orthorhombic HfZrTi2O8 in Imm2, No. 44; DFT-r2SCAN; lattice constant a: 6.675 Å; unit-cell edge length b: 6.693 Å; cell length c: 6.199 Å; volumetric mass density: 5.917 g/cm³; mean nearest-neighbour (NN) spacing: 1.972 Å; minimum distance between any two atoms: 1.939 Å
NaCl-type rubidium hydride; DFT-r2SCAN; lattice constant a: 6.004 Å; vs measured: a = 6.037 Å (X-ray diffraction)
tetragonal YTi2Ga4 in I4/mmm, No. 139, silicon replacing gallium (Si_Ga), 1-in-16 replacement; DFT-r2SCAN; lattice constant a: 6.689 Å; cell length c: 5.466 Å; avg. dopant–NN distance (9 neighbors): 2.774 Å; ΔV_atom/V_atom: -0.540 %
monoclinic Mg2Cd2SeTe3 in C2, No. 5, antimony replacing tellurium (Sb_Te) (site 1 of 2), 5.56% Sb-doped; DFT-r2SCAN; lattice constant a: 14.38 Å; unit-cell edge length b: 6.352 Å; cell length c: 6.382 Å; avg. dopant–NN distance (4 neighbors): 2.814 Å; ΔV_atom/V_atom: 0.028 %
trigonal Ge3Si in P3m1, No. 156; DFT-PBEsol; lattice constant a: 3.963 Å; cell length c: 13.03 Å
monoclinic YBi2SbS6 in Cm, No. 8; PBE+D3(BJ); lattice constant a: 18.25 Å; unit-cell edge length b: 3.949 Å; cell length c: 6.954 Å; volumetric mass density: 5.477 g/cm³; mean nearest-neighbour (NN) spacing: 2.673 Å; β (conventional cell): 96.68 deg
tetragonal MgZn3O4 in P-4m2, No. 115, fluorine replacing oxygen (F_O) (next to 4 Zn), 1-in-16 replacement; DFT-PBEsol; lattice constant a: 3.252 Å; cell length c: 9.092 Å; avg. dopant–NN distance (4 neighbors): 2.158 Å; ΔV_atom/V_atom: 1.910 %
trigonal MgSn2SSe2 in P-3m1, No. 164; DFT-r2SCAN; lattice constant a: 4.089 Å; cell length c: 10.07 Å